TiV$_2$MoO$_6$ [R3, rhombohedral], +1.2% biaxial strain in the (11-20) plane | PET-OMat-S (machine-learned potential) | cell volume per atom: 11.4 Å³ per atom
Si$_3$GeO$_8$ [P1, triclinic] | MACE-MPA-0 (machine-learned potential) | cell volume per atom: 16.1 Å³ per atom
Nb$_3$As [Pm$\bar{3}$n, cubic] | BEEF-vdW | cell volume per atom: 17.0 Å³ per atom [expt.: Nb3As (P42/n): volume 17.22 Å³/atom (diffraction)]
Fr$_2$Rb$_6$Te$_3$Se [Fmm2, orthorhombic] | MS0 | cell volume per atom: 52.9 Å³ per atom
Mg$_3$SeTe$_2$ [I$\bar{4}$m2, tetragonal] | PET-MAD-S 1.6+D3(BJ) (machine-learned potential) | cell volume per atom: 30.5 Å³ per atom
Rh$_2$CuAl [Fm$\bar{3}$m, cubic] | rMS-RPBEl | cell volume per atom: 13.0 Å³ per atom
Ba$_3$O$_2$Se [P$\bar{3}$m1, trigonal] | hybrid DFT (HSE06) | cell volume per atom: 25.4 Å³ per atom
BaPtNiAs$_2$ [I$\bar{4}$m2, tetragonal] | SevenNet-0 (machine-learned potential) | cell volume per atom: 21.7 Å³ per atom
ZrAl$_2$B$_6$ [R$\bar{3}$m, rhombohedral] | DFT (LDA) | cell volume per atom: 9.0 Å³ per atom
Y$_2$SbSe [P4/mmm, tetragonal] | DFT-PBEsol | cell volume per atom: 26.0 Å³ per atom
1T-CrTe$_2$ | r²SCAN+rVV10 | cell volume per atom: 26.1 Å³ per atom
In$_6$Al$_2$Sb$_5$As$_3$ [Cm, monoclinic] | hybrid DFT (HSE06) | cell volume per atom: 30.9 Å³ per atom
CsKH2I4 [I422] | MS0 | cell volume per atom: 40.3 Å³ per atom
Al$_5$NP$_4$ [Imm2, orthorhombic] | GFN1-xTB (tight binding) | cell volume per atom: 19.5 Å³ per atom
MgZrCu [P4/nmm] | EAM (force field) (remark: doubtful: it relaxed to a cell whose proportions differ from the given one's by over 8%) | cell volume per atom: 19.2 Å³ per atom
W$_4$MoC$_5$ [P$\bar{6}$m2, hexagonal] | DFT-PBEsol | cell volume per atom: 10.3 Å³ per atom
V$_3$Nb [P4/mmm, tetragonal] | DFT-PBEsol | cell volume per atom: 14.2 Å³ per atom
GeSn$_6$C [P3m1, trigonal], -1.2% biaxial strain in the (0001) plane | PET-MAD-S 1.6 (machine-learned potential) | cell volume per atom: 28.3 Å³ per atom
Cs$_2$KMoBrF$_5$ [I4mm, tetragonal], +3% biaxial strain in the (001) plane | DFT-PBEsol | cell volume per atom: 24.1 Å³ per atom
BaFCl [P4/nmm] | mBEEF | cell volume per atom: 24.2 Å³ per atom [expt.: volume 23.25 Å³/atom (diffraction)]
Mg$_4$BiSbAs$_2$O$_{12}$ [Amm2, orthorhombic] | mBEEF | cell volume per atom: 13.2 Å³ per atom
Hf$_3$Ge$_3$N$_8$ [R$\bar{3}$m, rhombohedral], -1.5% biaxial strain in the (11-20) plane | DFT-PBEsol | cell volume per atom: 11.4 Å³ per atom
Nb$_4$W [I4/m, tetragonal], +0.75% biaxial strain in the (001) plane | MACE-MPA-0 (machine-learned potential) | cell volume per atom: 17.9 Å³ per atom
SiF$_4$ [I$\bar{4}$3m, cubic], at 4 GPa | PET-OMat-S+D3(BJ) (machine-learned potential) | cell volume per atom: 12.8 Å³ per atom [expt.: SiF4 (I-43m) at ambient pressure: volume 15.83 Å³/atom (diffraction)]